Simulation summary

We ran r2SCAN on Na3N (Pm-3m) and found that its V/N is 26 Å³ per atom. Experiment gives it a volume of 26.37 Å³/atom (293 K, diffraction).

When W2TiCuAl8 (P312) is calculated with r2SCAN, the V/N is 15 Å³ per atom.

When A15 Ti3Ir (+3.6% biaxial strain in the (001) plane) is calculated with r2SCAN, the V/N is 16 Å³ per atom. In the lab, unstrained Ti3Ir (Pm-3n) shows a volume of 15.71 Å³/atom (diffraction).

When V3GaO6 (R3) is calculated with HSE06, the V/N is 10 Å³ per atom.

When Nb2Ti2GeSi (P4mm) is calculated with optB86b-vdW, the V/N is 16 Å³ per atom.

We ran HSE06 on Co4Nb3V (I4/mmm) and found that its V/N is 13 Å³ per atom.

We ran r²SCAN+D3(BJ) on RbNaLi2Te2 (P4mm) and found that its V/N is 29 Å³ per atom.

We ran PBEsol on α-cadmium sulfate (Pmn2_1) and found that its V/N is 12 Å³ per atom. In the lab, it shows a volume of 12.12 Å³/atom (diffraction).

When PtCu (Pm-3m) is calculated with PET-OMat-S (machine-learned potential), the V/N is 14 Å³ per atom.

We ran TM on half-Heusler ScPtSb (F-43m) and found that its V/N is 21 Å³ per atom.

We ran r2SCAN on Ti3MoRu4 (P4/mmm) and found that its V/N is 14 Å³ per atom.

We ran PET-OMAD-S (machine-learned potential) on In3B2P2Sb3 (R3m) and found that its V/N is 24 Å³ per atom.

We ran r²SCAN+rVV10 on TiRuCoP2 (I-4m2) and found that its V/N is 13 Å³ per atom.

We ran HSE06 on L10 MnPd (P4/mmm) (+1% biaxial strain in the (001) plane) and found that its V/N is 16 Å³ per atom. In experiments on unstrained MnPd (P4/mmm), the volume is 14.84 Å³/atom (diffraction).

When Sc4Ti4Si3Ge (I4mm) is calculated with r²SCAN+SOC, the V/N is 18 Å³ per atom.

We ran LDA on α-magnesium hydride (P4_2/mnm) (at 4.5 GPa) and found that its V/N is 9 Å³ per atom. In the lab, MgH2 (P42/mnm) at ambient pressure shows a volume of 10.27 Å³/atom (diffraction).

We ran PBEsol on Hf3TaV2 (P4mm) and found that its V/N is 18 Å³ per atom.

We ran HSE06 on CdMgSe2 (P4/mmm) and found that its V/N is 22 Å³ per atom.

We ran EAM (force field) on Pt4Cu (I4/m) and found that its V/N is 14 Å³ per atom.

When CaClI (C2/m) (at 2 GPa) is calculated with rVV10, the V/N is 31 Å³ per atom.

When SrCuAs (P-6m2) is calculated with HSE06, the V/N is 23 Å³ per atom.

When Rh3Pt (Cmmm) is calculated with PBEsol, the V/N is 14 Å³ per atom.

We ran PBEsol on ZrWGe2Si2 (C2/m) and found that its V/N is 16 Å³ per atom.

We ran r²SCAN+rVV10 on HgCd3STe3 (R3m) and found that its V/N is 32 Å³ per atom.